Simulation summary

PET-OMat-S (machine-learned potential) run on BaCaGeS4 (No. 11), N_S (site 1 of 3), 1 of 16 replaced finished: substitution energy = 3.1 eV
WC run on Ba2CaAl2P4 (No. 2), Sc_Ca, 1 of 4 replaced (remark: doubtful: it includes the strain energy of another functional's geometry) finished: substitution energy = 0.0 eV
r2SCAN+D3(BJ) run on simple cubic Po, (311) surface, thickness t = 6.0 Å finished: work function = 4.7 eV
r2SCAN+rVV10 run on BaNiSe2O8 (No. 148), P_O (3-fold site), 1 of 32 replaced finished: net spin moment of the cell = 7 μB, largest spin moment on one atom = 1.704 μB
rVV10 run on LiMn3S4F2 (No. 164) finished: lattice constant a = 3.430 Å, lattice constant c = 15.81 Å
optPBE-vdW run on WSiGe (No. 65) finished: density of states within about 0.4 eV of the Fermi level = 0.199 states/eV per atom
PBE0 run on Ag2HgGeTe3S (No. 1) finished: calculated band gap = 1.5 eV
PET-OMat-S+D3(BJ) (machine-learned potential) run on Cd2Hg2SeTe3 (Pmm2), Cu substituting for Hg, 1 in 8 finished: substitution energy = 0.4 eV
PBEsol run on Pt2Al (No. 225), Ir_Pt, 1 of 16 replaced finished: substitution energy = 1.1 eV
AM05 run on MnFe2CuTe4 (P-42m) (remark: not the ground state) finished: magnetic moment = 0.7 μB/atom
optB88-vdW run on Ti3Ir2Ge3 (No. 189), (10-10) surface, thickness t = 6.1 Å finished: work function = 4.8 eV
EAM (force field) run on Fe3Ni5 (No. 160) finished: lowest optical phonon at the zone centre (negative if imaginary) = 54.71 cm⁻¹
WC run on MnAu8Cu2, thin (110)-oriented layer, thickness ≈ 8 Å, indices referred to the ordered cell, Pd substituted for the outermost Au finished: density of states within about 0.2 eV of the Fermi level = 0.288 states/eV per atom, largest spin moment on one atom = 4.115 μB
HSE06 run on m-ZrO2, (110) surface, thickness t = 3.6 Å finished: calculated smallest direct gap = 5.417 eV [measured: bulk ZrO2 (monoclinic, P21/c): smallest direct gap 5.3 eV (electron energy loss spectroscopy)]
HSE06 run on La3Cr2N6 (I4/mmm), (101) surface, 7.5 Å film (remark: doubtful) finished: largest spin moment on one atom = 1.782 μB
LDA run on TiCu2Al (Fm-3m), Fe substituting for Ti, 1 in 8 (remark: doubtful: it includes the strain energy of another functional's geometry) finished: substitution energy = 1.6 eV